Computed values

ZnTe (F-43m), +1.5% biaxial strain in the (110) plane, other dimensions held by HSE06@PBE -> calculated band gap 2.00 eV [measured: unstrained ZnTe (sphalerite, F-43m): band gap 2.25 eV (at Γ)]
Al3Zr3C5 (P63/mmc, no. 194), +1% uniaxial strain along [0001] by DFT (PBEsol) -> calculated band gap 0.00 eV [measured: unstrained Al3Zr3C5 (P63/mmc): band gap 0 eV (metallic, no gap)]
MoSSe, 2D sheet by GFN1-xTB (tight binding) -> calculated band gap 1.23 eV
B2 AlPd, +1% biaxial strain in the (110) plane, other dimensions held by rSCAN -> calculated band gap 0.00 eV
PbAg2GeSe4 (I-4, no. 82), +2% uniaxial strain along [110], other dimensions held by DFT (PBE) -> calculated band gap 0.51 eV
w-BN (P63mc), -3% biaxial strain in the (10-10) plane, other dimensions held by AM05 -> calculated band gap 4.80 eV [measured: unstrained BN (h-BN, P63/mmc): band gap 6.1 eV]
Cu3Ni2Co (Pmmm, no. 47), -3% uniaxial strain along [010], other dimensions held by LDA (VWN) -> calculated band gap 0.00 eV
Zn2Mg5O7 (I4/mmm, no. 139), +2.4% uniaxial strain along [001], other dimensions held by DFT (PBE) -> calculated band gap 2.14 eV
Pd6FeMn (Fm-3m, no. 225), +3% biaxial strain in the (001) plane, other dimensions held by DFT (PBEsol) -> calculated band gap 0.00 eV
delafossite AlAuO2 (R-3m, no. 166), at 3 GPa by r2SCAN meta-GGA -> calculated band gap 0.00 eV
ordered Cs0.5K0.5Cl0.5I0.5 (R3m, no. 160), +3.38% shear strain between [1-100] and [0001] by HSE06@PBE -> calculated band gap 4.70 eV
Ga5N2As3 (Imm2), at 3 GPa by DFT (PBEsol) -> calculated band gap 0.00 eV
tetragonal BaTiO3 (P4mm) by GW (G0W0@PBE) -> calculated band gap 3.32 eV [measured: band gap 3.3 eV (tetragonal)]
Zn3Se2Te (P3m1, no. 156) by DFT (PBEsol) -> calculated band gap 0.47 eV
Li2PbNb2O7 (I4/mmm) by DFT (PBE) -> calculated band gap 1.58 eV
Ba2N (R-3m, no. 166) by r²SCAN+D3(BJ) -> calculated band gap 0.00 eV [measured: band gap 0 eV (metallic, no gap)]